First-principles data

## hcp Al
r2SCAN meta-GGA results
density: 2.795 g/cm^3
avg. NN distance rNN: 2.825 angstrom
lattice parameter a: 2.825 angstrom
lattice parameter c: 4.639 angstrom
minimum Al–neighbor distance d_min: 2.825 angstrom
experiment: Al (fcc, Fm-3m): density 2.7 g/cm³

## wurtzite ZnS
r2SCAN+D3(BJ)-ATM results
V/N: 19.4 Å3/atom
experiment: volume 19.81 Å³/atom (diffraction)

## PtIr₂Cu₃ intermetallic [P-6m2], +2.25% (0001) biaxial strain
HSE03 results
V/N: 13.8 Å3/atom

## CrNb2CN2 [Immm], +1.5% biaxial strain in the (010) plane
r2SCAN meta-GGA results
electronic density of states near the Fermi level (within about 0.4 eV): 0.410 states/eV per atom
ω_max(Γ) of the simulation cell: 695.6 cm^-1
largest on-site spin moment: 2.504 μ_B
average of the two in-plane principal stresses (tension taken as positive): 7.725 GPa

## molybdenum aluminum silicide (MoAlSi) [P3₂12]
HSE06 hybrid DFT results
calculated electronic band gap: 0.00 eV

## Sc₃Ru₂Ga intermetallic [P4/mmm]
OFR2 results
V/N: 16.9 Å3/atom

## indium oxide (In₂O₃) [C2/m]
r2SCAN+D3(BJ) results
calculated electronic band gap: 1.19 eV
experiment: In2O3 (cubic, Ia-3): band gap 2.8 eV (direct)

## LaY₂F₃At₆ [Cm]
PET-MAD-S 1.6+D3(BJ) (machine-learned potential) results
V/N: 30.3 Å3/atom

## yttrium scandium indium nitride (YSc₄InN₆) [P-3m1]
HSE06 hybrid DFT results
calculated electronic band gap: 1.34 eV

## tantalum hafnium molybdenum phosphide (Ta₂HfMoP₄) [Pmm2]
rMS-RPBEl results
remark: doubtful: it includes the strain energy of another functional's geometry
ΔEf: -0.87 eV per atom

## Rh₂CuAl intermetallic [Fm-3m]
revTPSS results
calculated electronic band gap: 0.00 eV

## BaSnPbO3 [Cc]
AM05 results
ΔEf: -1.73 eV per atom

## In₂Si₂O₇ [C2/m], +2% uniaxial deformation along [001]
HSE06 hybrid DFT results
lattice parameter a: 6.604 angstrom
lattice parameter b: 8.572 angstrom
lattice parameter c: 4.810 angstrom
density: 4.982 g/cm^3
avg. NN distance rNN: 1.716 angstrom
shortest O–X distance (X in the first shell): 1.612 angstrom
experiment: In2Si2O7 (C2/m): a = 6.626, b = 8.604, c = 4.707 Å (single crystal, 300 K, single-crystal X-ray diffraction, on the paper's own axes); unstrained In2Si2O7 (C2/m): density 5112 kg/m³, or 5.112 g/cm³

## SnPbGe₃Si₃ [Pm], +1.6% biaxial strain parallel to (001), zero out-of-plane strain
GFN1-xTB (tight binding) results
remark: without LO-TO splitting
maximum zone-center phonon frequency (no LO-TO splitting): 311 cm^-1

## BaB₂SiS₆ [P1]
DSH results
calculated Eg^dir: 4.444 eV

## Ba2PtAgN [P4/mmm]
r2SCAN meta-GGA results
ΔEf: -0.57 eV per atom

## yttrium scandium gallium nitride (YSc₃Ga₂N₆) [P2/m]
SevenNet-0+D3(BJ) (machine-learned potential) results
ΔEf: -1.40 eV per atom

## zinc telluride (ZnTe), -1.2% uniaxial deformation along [001]
PBEsol on HSE06 bands+SOC results
directionally averaged electron mobility at room temperature: 1243 cm² V⁻¹ s⁻¹
electron mobility parallel to the applied stress at room temperature: 1235 cm² V⁻¹ s⁻¹
electron mobility μe at room temperature averaged over directions normal to the stress axis: 1247 cm² V⁻¹ s⁻¹
isotropically averaged hole mobility (T = 300 K): 160.0 cm² V⁻¹ s⁻¹
hole mobility parallel to the applied stress at room temperature: 183.2 cm² V⁻¹ s⁻¹
average hole mobility perpendicular to the stress at room temperature: 148.4 cm² V⁻¹ s⁻¹
experiment: unstrained ZnTe (F-43m): electron mobility 350 cm²/(V s), hole mobility 100 cm²/(V s) (298 K)

## ordered Sn₀.₂Ge₀.₈Se₀.₄Te₀.₆ [Cm]
r2SCAN meta-GGA results
isotropic shear modulus μ (Hill approximation): 20.51 GPa
Young's modulus (Voigt–Reuss–Hill average): 50.38 GPa
isotropic Poisson ratio (VRH): 0.228
polycrystalline P-wave velocity: 3.180 km/s
transverse wave speed cT in a polycrystalline solid: 1.887 km/s

## sodium zinc fluoride (Na₃ZnF₆) [R3]
HSE06 hybrid DFT results
remark: doubtful: the average over energy may be far from the value at the Fermi level itself, and can even change the other way
electronic density of states near the Fermi level (within about 0.2 eV): 0.920 states/eV per atom

## Rb₃Al₂GaBi₃H₃ [R3]
DFT-LDA results
ΔEf: -0.35 eV per atom

## BaAgSn intermetallic [P-6m2]
HSE06 hybrid DFT results
incompressibility: 36 GPa

## ordered Mg₀.₂Zn₀.₈S₀.₂Se₀.₈ [R3m]
PET-OMat-S (machine-learned potential) results
remark: without LO-TO splitting
maximum zone-center phonon frequency (no LO-TO splitting): 324 cm^-1

## SrCo₃Ga₂ intermetallic [P6/mmm]
r2SCAN+SOC results
remark: doubtful
magnetic moment per atom: 0.52 Bohr magnetons per atom

## Ti₄Co₇Ni intermetallic [P2/m]
PBEsol+SOC results
remark: doubtful: it includes the strain energy of another functional's geometry
formation energy referenced to the Fd-3m phases of TiCo₂ and TiNi₂: 4.750 meV per atom

## vanadium tungsten nitride (VW₂N₃) [P-62c]
SCAN+rVV10 results
electronic density of states near the Fermi level (within about 0.4 eV): 0.517 states/eV per atom

## cesium indium bromide (CsInBr₂) [R-3m]
r2SCAN meta-GGA results
remark: without LO-TO splitting
maximum zone-center phonon frequency (no LO-TO splitting): 87 cm^-1

## calcium indium copper phosphide (Ca₂InCuP₂) [P-6m2]
DFT (PBEsol) results
remark: without LO-TO splitting
maximum zone-center phonon frequency (no LO-TO splitting): 354 cm^-1

## SrZn₂Cl₂F₄ [Cm]
r2SCAN+D4 results
ΔEf: -2.68 eV per atom

## Zn₆SeS₅ [P31m]
r2SCAN+D3(BJ) results
formation energy referenced to the P63mc phases of ZnS and ZnSe: 3.513 meV per atom

## In₃Ga₂As₄Bi [R3m]
DFT (PBEsol) results
lowest optical phonon frequency at Γ (imaginary shown as negative): 19.43 cm^-1

## calcium magnesium bismuth iodide (CaMgBiI) [R-3m]
evGW0@r2SCAN results
calculated electronic band gap: 2.41 eV